First-principles data

We ran GGA-PBEsol on Pb substituting for Mg in Mg2AuZn3 [R-3m] (25% Pb) and found that its DOS near E_F (about ±0.4 eV) is 0.295 states/eV per atom.
When H2CuFe2As2O10 [P-1] is calculated with vdW-DF-cx (remark: not the ground state), the calculated widest gap in the density of states around E_F is 0.621 eV and the calculated E_gap (HOMO-LUMO) is 0.621 eV.
We ran r²SCAN on the (11-20) facet of Hf4C2SbAs [P-6m2] (film 8.4 angstroms in thickness) and found that its E_vac − E_F is 3.93 eV.
We ran HISS on the (100) facet of Rh3Pt [I4/mmm] (film 7.6 angstroms in thickness) and found that its calculated E_g is 0.00 eV.
When the (101) facet of BaAlGeF [P4/nmm] (film 15.5 angstroms in thickness) is calculated with BEEF-vdW (remark: doubtful: it includes the strain energy of another functional's geometry), the surface formation energy is 0.66 J/m2.
When Cr_{W} in WMo2VTe8 [P-6m2] (1 out of 4) is calculated with vdW-DF2 (remark: doubtful: it includes the strain energy of another functional's geometry), the substitution energy is -0.34 eV.
We ran r²SCAN on O_{i}^0 in anatase-type tin dioxide [I41/amd] (supercell size: 30 atoms, chemical potential limit: Sn-rich) and found that its energy of formation is 4.90 eV.
When Sn substituting for Mn in MnNiF6 [R-3] (1 in 4) is calculated with r2SCAN+rVV10, the calculated widest gap in the density of states around E_F is 1.785 eV and the calculated E_gap (HOMO-LUMO) is 1.785 eV.
We ran DFT-LDA on As_{Te} (site 6 of 7) in ordered WS0.25Te1.75 [Pm] (1 out of 14) (remark: doubtful) and found that its calculated widest gap in the density of states around E_F is 0.389 eV.
We ran SevenNet-0 (machine-learned potential) on Sc3P2 [Pnma] and found that its V/N is 18.9 Å^3/atom.
When Cu4Al3 [R3m] is calculated with HSE (remark: doubtful: it includes the strain energy of another functional's geometry), the formation enthalpy is -0.05 eV/atom.
We ran HSE06+D3 on a two-dimensional (2D) nanosheet of niobium trisulfide-I (1L) and found that its calculated E_g is 1.34 eV. Experiment gives bulk NbS3 (P-1) a band gap of 1.0 eV (photoconduction edge).
We ran PET-OMat-S+D3(BJ) (machine-learned potential) on In7FeSe8 [Pm] (intermediate defect pair) and found that its pair binding energy (negative = bound) is 0.095 eV.
We ran rMS-RPBEl on V_{Ga}^0 (site 2 of 2) in BaSrGa2Al2 [P4mm] (supercell of 24 atoms) and found that its DOS near E_F (about ±0.4 eV) is 0.447 states/eV per atom.
We ran r²SCAN on Ir2Pd2Co3NiSi4 [Fmm2] and found that its V/N is 12.3 Å^3/atom.
When the (10-10) facet of La3RhAl3Sn2 [P-62m] (film 19.3 angstroms in thickness) is calculated with HSE (remark: doubtful: it includes the strain energy of another functional's geometry), the surface formation energy is 0.89 J/m2.
We ran r2SCAN+rVV10 on Co2HfCSi [Cmcm] and found that its DOS near E_F (about ±0.4 eV) is 0.688 states/eV per atom.
When In_{Zn} (site 5 of 5) in Mg2Zn5S6Se [R3m] (1 out of 15) is calculated with r²SCAN, the substitution energy is 1.78 eV.
We ran r²SCAN on the (11-20) surface of InSnSb [R3m] (6.3 Å film) and found that its surface formation energy is 0.31 J/m2.
We ran PET-OMAD-S (machine-learned potential) on LaRuIrP2 [P4/nmm] and found that its c44 is 64.20 GPa, its VRH Poisson's ratio is 0.316, its longitudinal sound velocity v_l (polycrystalline) is 4.961 km s⁻¹, its S-wave velocity of the polycrystalline material is 2.572 km s⁻¹ and its Debye temperature from elastic constants is 335.4 K.
When Hf5ScRu4Ga2 [I4/mmm] is calculated with r²SCAN, the V/N is 17.2 Å^3/atom.
When Zr6NO2 [Pnnm] is calculated with DFT-LDA (remark: doubtful: it includes the strain energy of another functional's geometry), the formation enthalpy is -1.97 eV/atom.
When Nb_{Ti} in Ti2Rh [I4/mmm] (2.78% Nb doping) is calculated with DFT-LDA, the DOS near E_F (about ±0.4 eV) is 0.665 states/eV per atom.
When V_{C}^0 (site 3 of 3) in Ti3Nb2Al2C3 [R3m] (40-atom cell, chemical potentials of the pure elements) is calculated with GGA-PBEsol, the energy of formation is 3.24 eV.
We ran r2SCAN+D3(BJ) on W_{Ti} in baddeleyite titanium dioxide (1 out of 8) and found that its calculated widest gap in the density of states around E_F is 2.221 eV and its calculated E_gap (HOMO-LUMO) is 0.124 eV. In experiments on undoped TiO2 (anatase, I41/amd), the band gap is 3.2 eV (bulk).
We ran r²SCAN on Ni9Zn2Sb [P4/mmm] and found that its a is 3.612 Å and its unit-cell parameter c is 10.61 Å.
We ran r²SCAN on vanadium at the Nb position in monoclinic wolframite scandium niobate (1 out of 8) and found that its a is 4.810 Å, its unit-cell parameter b is 5.672 Å, its unit-cell parameter c is 5.066 Å, its mean distance between the dopant and its 6 nearest neighbours is 1.924 Å and its relative change in volume per atom is -1.053 %.
We ran r²SCAN on a two-dimensional (2D) nanosheet of GeBi2S2Te2 [R3m] (1L) (remark: doubtful) and found that its electron affinity (EA) is 3.88 eV.
When Pt_{Ir} in IrAl3 [P63/mmc] (5.56% Pt doping) is calculated with GGA-PBEsol, the DOS near E_F (about ±0.4 eV) is 0.237 states/eV per atom.
We ran r²SCAN on Sr2Pt8Sb5P7 [P1] and found that its calculated E_g is 0.23 eV.
We ran DFT-LDA on V_{S}^0 in HfSnS2Te2 [P-3m1] (24-atom cell, chemical potentials of the pure elements) (remark: doubtful: it includes the strain energy of another functional's geometry) and found that its energy of formation is 1.74 eV.
We ran r2SCAN+SOC on Ti_{Nb} (site 3 of 6) in Nb3S5 [P1] (1 out of 12) (remark: doubtful: it includes the strain energy of another functional's geometry) and found that its substitution energy is -0.20 eV.